Sn5Ge3Si2 in Cm, In_{Sn} center (next to 4 Sn), 1 in 15 by SCAN -> density of states within about 0.4 eV of the Fermi energy 0.113 states/eV per atom
(11-20) Al3CuPt surface in P3m1, 4.2 Å film by DFT-PBEsol -> specific surface energy 1.42 J m⁻²
(10-10) Sn2CuCo surface in P-3m1, 6.9 Å film by DFT-r2SCAN -> calculated band gap 0.00 eV
Mg3Se2S in Cmc21 by DFT-PBEsol -> average electron effective mass 0.21 m0
In3SbPAs in P3m1 by DFT-PBE -> V/N 30.7 Å³ per atom
SnSi5 in Cm by DFT (LDA) -> V/N 22.0 Å³ per atom
Ge7Si5 in P3m1, Al_{Si} center (site 2 of 5), 1 in 15 by TPSS (remark: doubtful: it includes the strain energy of another functional's geometry) -> substitution energy 0.26 eV
ScVSi2 in Pmn21, (100) surface, 7.2 Å film by WC (remark: doubtful: it includes the strain energy of another functional's geometry) -> specific surface energy 1.96 J m⁻²
β-Na3SbS4 by DFT-PBE -> a 7.254 angstrom, mass density 2.775 g/cc, mean nearest-neighbour (NN) spacing 2.595 angstrom, nearest-neighbor distance averaged over S atoms 2.367 angstrom [measured: a = 7.191 Å (powder XRD)]
(100) Cd2SSe surface in Pmn21, 8.4 Å film by HSE06@PBE -> IP 6.46 eV
L12 Pt3Y in Pm-3m, neutral V_{Pt} center, 32-atom cell by DFT (LDA) -> density of states within about 0.4 eV of the Fermi energy 0.572 states/eV per atom
(010) TiCoLi2O4 surface in C2/m, 7.4 Å film by rigid-ion Morse (force field) -> specific surface energy 1.69 J m⁻²
(010) FeB-type ZrSi surface, 7.5 Å film by PET-OMAD-S (machine-learned potential) -> specific surface energy 1.98 J m⁻²
(11-20) GaP surface in R-3m, 3.9 Å film by PET-OMAD-S (machine-learned potential) -> specific surface energy 0.85 J m⁻² [measured: GaP (F-43m): surface energy = 2 J/m² (single crystal, (111) face, indentation bend fracture)]
MoNi4 in I4/m by DFT-PBE -> formation energy per atom -0.09 eV/atom
Al3AuCo in P3m1, neutral V_{Al} center (9-fold site), 30-atom cell by DFT (LDA) -> average displacement of first-nearest-neighbor atoms away from the defect site -0.069 angstrom, largest displacement of a host atom 0.109 angstrom
rock-salt LiCl by DFT-r2SCAN -> V/N 16.8 Å³ per atom [measured: volume = 17.00 Å³/atom (diffraction)]
GeSi9 in P1, neutral V_{Si} center (site 3 of 9), 30-atom cell by DFT-PBEsol -> average displacement of first-nearest-neighbor atoms away from the defect site -0.346 angstrom, largest displacement of a host atom 0.458 angstrom
(010) ZrGeO4 surface in Cmmm, 6.8 Å film by DFT-PBE -> conduction band minimum below the vacuum level 5.61 eV
HfCoNiSi2 in I-4m2, (100) surface, 5.5 Å film by DFT-PBEsol -> specific surface energy 2.65 J m⁻²
(11-20) BaS surface in P63/mmc, 10.9 Å film by DFT-PBE -> IP 3.95 eV [measured: BaS (cubic, Fm-3m): ionisation energy = 4.9 eV (298 K, photoelectric threshold)]
In2GaAlO6 in P-6m2, neutral Li interstitial, 30-atom cell, from the pure elements by PET-OMAD-S (machine-learned potential) -> defect formation enthalpy ΔHf -0.09 eV
AlZr3Ti2 in R32, neutral Ti_{Zr} center, 24-atom cell, from the pure elements by DFT-PBE (remark: doubtful: it includes the strain energy of another functional's geometry) -> defect formation enthalpy ΔHf -0.22 eV
HgSbS3 in P-1 by MACE-MPA-0+D3(BJ) (machine-learned potential) -> bulk modulus K 28 GPa
(11-20) HfBaCCl surface in R3m, 3.6 Å film by DFT-PBE -> vacuum work function 2.12 eV
ScCoSi in Pnma, (010) surface, 5.9 Å film by PET-OMat-S (machine-learned potential) -> specific surface energy 1.94 J m⁻²
MgSbSe3 in R-3, sheet, 2 layers by PBE+D3(BJ) -> IP 5.92 eV
Ge5C in P-62m, neutral C_{Ge} center (next to 1 C), 36-atom cell, C-rich by MACE-MPA-0 (machine-learned potential) -> defect formation enthalpy ΔHf 2.61 eV
Ti2Nb5 in C2/m, (110) surface, 4.5 Å film by DFT-PBE -> density of states within about 0.2 eV of the Fermi energy 1.512 states/eV per atom
PbO in P4/nmm, two-dimensional crystal, 4 layers by HSE06@PBE -> calculated band gap 2.28 eV [measured: bulk PbO (tetragonal, P4/nmm): band gap = 1.9 eV (indirect)]
rutile GeO2 in P42/mnm, (100) surface, 8.8 Å film by RPBE -> IP 8.33 eV
Ta3CN2 in Amm2, Bi_{Ta} center (3-fold site), 8.33% Bi by DFT-PBE -> density of states within about 0.4 eV of the Fermi energy 0.295 states/eV per atom